First-principles data

CoFeSi (Pnma), under an applied pressure of 7.5 GPa by PBEsol (remark: doubtful: the cells may be in different spin or electronic states, so their differences needn't come from the stated change) => (V − V0)/V0 -4.088 %
TaMo7 (P4/mmm) by EAM (force field) (remark: without LO-TO splitting) => top zone-centre optical mode 278 cm-1
C6Al2Cl10N2Se4 (P-1) by rVV10 (remark: doubtful) => hole effective mass (harmonic mean over directions) 3.501 mₑ
Al16MgCa3 (Pm) by PBEsol => Al-site bond distance averaged over the first neighbor shell 2.745 Å
Cd2SnO4 (C2/m) by PBEsol => enthalpy of formation -1.33 eV/atom
4H-ZnS, +1% biaxial strain parallel to (11-20) by r2SCAN => median optical transition energy 6.792 eV, energy relative to the unstrained structure 1.586 meV/atom, average in-plane stress (tensile positive) 1.433 GPa
NbZr2HfS8 (I4/mmm) by MACE-MPA-0 (machine-learned potential) (remark: without LO-TO splitting) => top zone-centre optical mode 281 cm-1
Cu4BaSb2 (R-3m) by HSE06 => calculated bandgap energy 0.00 eV
Cu2SrSiS4 (P-42c) by HSE06 => calculated bandgap energy 2.00 eV; vs experiment: Cu2SrSiS4 (P3121): band gap 3.04 eV (powder, 295 K, diffuse reflectance)
V5Si (Cmmm), +2% (001) biaxial strain, out-of-plane dimension fixed by PET-MAD-S 1.6 (machine-learned potential) => energy relative to the unstrained structure 14.00 meV/atom, average in-plane stress (tensile positive) 8.271 GPa
AlSc4Mg3 (P4/mmm) by AM05 => volume 21.7 Å³/atom
IrFe4 (I4/m) by WC => volume 11.9 Å³/atom
Pd2USi2 (I4/mmm), +3.6% biaxial strain parallel to (001) by HSE06 (remark: doubtful: the result may have an error that comes from the set-up or the analysis) => largest atomic spin magnetic moment 2.262 μB; vs experiment: unstrained Pd2USi2 (ThCr2Si2 type, I4/mmm): ordered moment 2 μB (for U)
LaY3Ge2Mo2O16 (C2), +3% biaxial strain parallel to (010) by HSE06 => calculated Eg^dir 3.711 eV
Pb5S2SeTe2 (I4mm) by MACE-MPA-0 (machine-learned potential) => volume 31.7 Å³/atom
1T-NbS2, uniaxial strain ε = +2% along [11-20] by vdW-DF => electronic density of states near the Fermi level (within about 0.2 eV) 0.658 states/eV per atom, mean magnitude of the group velocity on the Fermi surface 4.145 10⁵ m/s